Computed values

GaAlN2 (space group P3m1, No. 156), (0001) biaxial strain, ε = -0.8% / PET-OMAD-S (machine-learned potential) / energy relative to the unstrained cell 1.884 meV/atom / mean in-plane stress, positive in tension -3.496 GPa
CaMnSb2 (space group I4/mmm, No. 139) / PET-OMat-S (machine-learned potential) (remark: not the ground state) / lowest optical phonon at the zone centre (negative if imaginary) -41.34 cm⁻¹
AlBiFe2O6 (space group R3), on the lattice of TiBiFe2O6 / PBEsol / net moment 0.0 μB per atom
hafnium orthosilicate (space group P2, No. 3), -1.5% strain applied along the [010] axis / PBE / mean electron mass 0.58 electron masses
orthorhombic cesium lead tribromide, +2% strain along [100], no Poisson relaxation / r²SCAN+rVV10 / hole mass (harmonic mean over directions) 1.611 m_e [expt.: unstrained CsPbBr3 (Pnma): hole mass 0.26 m_e (angle-resolved photoelectron spectroscopy)]
Sr2SnTiO6 (space group Pmm2, No. 25) / SevenNet-l3i5 (machine-learned potential) / lowest optical phonon at the zone centre (negative if imaginary) -141.0 cm⁻¹
gallium(II) telluride, nanosheet / r2SCAN / calculated band gap 1.8 eV
Fe2CSe (space group Pmc21, No. 26), using the Fe2CTe cell parameters / PBEsol / calculated band gap 0.0 eV
ZrTiGe2 (space group P-6m2, No. 187) / PET-OMAD-S (machine-learned potential) / bulk modulus 119 GPa
CdHgZnS3 (space group P3m1, No. 156), (0001) biaxial strain, ε = -2% / PBE0@PBE / calculated band gap 2.1 eV
InGaO2 (space group P4mm, No. 99) / r²SCAN+rVV10 / volume 16 Å³ per atom
dinickel silicide (space group Pnma, No. 62), +2% strain applied along the [100] axis / PBEsol / longest distance from Ni to its first shell of neighbours 2.746 Å / mean transverse strain -0.614 %
NbMnCoAl (space group F-43m), -1.5% biaxial strain in the (001) plane / r2SCAN / energy relative to the unstrained cell 8.074 meV/atom / mean in-plane stress, positive in tension -6.790 GPa
HfZr (space group Pm-3m, No. 221), at 3 GPa / PBE / density of states within about 0.2 eV of the Fermi level 1.738 states/eV per atom / mean Fermi velocity 3.912 10⁵ m/s / enthalpy relative to the P-6m2 structure 124.2 meV/atom
ZrTi3O8 (space group C222, No. 21), -1% strain applied along the [001] axis / PBE / lattice constant a 5.471 Å / lattice constant b 10.07 Å / lattice constant c 5.402 Å / density 4.048 g/cm³ / mean distance to the nearest neighbour 1.952 Å / shortest distance from O to its first shell of neighbours 1.922 Å
Sr2ZrRuO6 (space group C2/m), +1% uniaxial strain along [100] / PBE / density of states within about 0.2 eV of the Fermi level 0.280 states/eV per atom / spin polarisation near the Fermi level -99.36 % / largest spin moment on one atom 1.095 μB / energy relative to the unstrained cell 0.725 meV/atom / uniaxial stress, positive in tension 1.841 GPa
ZrSnS2Se2, nanosheet, both in-plane lattice constants changed by -3% / SCAN (remark: doubtful) / work function 6.0 eV
Pb2Sn4Se3Te3 (space group P2/m, No. 10), (001) biaxial strain, ε = -3.6% / PBEsol / longest distance from Te to its first shell of neighbours 3.165 Å / strain normal to the (001) plane 4.027 %
Sn2ZrHfO6 (space group R3m) / PBEsol / volume 14 Å³ per atom
SnSiO4 (space group Cmmm), +0.5% biaxial strain in the (001) plane / rigid-ion Morse (force field) / volume 10 Å³ per atom
Pb2SSe (space group P4/nmm), +1.5% biaxial strain in the (001) plane / PET-MAD-S 1.6 (machine-learned potential) / volume 29 Å³ per atom
HAlO2 (space group Pmn21) / PBEsol (remark: without LO-TO splitting) / top optical phonon 1977 cm⁻¹ [expt.: HAlO2 (boehmite, orthorhombic, Cmc21): highest zone-centre phonon 3290 cm⁻¹ (powder, 300 K, FTIR)]
Hf2SnSiO8 (space group I-4m2), +2% biaxial strain in the (100) plane / SevenNet-l3i5 (machine-learned potential) / energy relative to the unstrained cell 11.69 meV/atom / mean in-plane stress, positive in tension 6.786 GPa
KFeSe2 (space group C2/c, No. 15), (001) biaxial strain, ε = +2% / LDA / calculated smallest direct gap 0.564 eV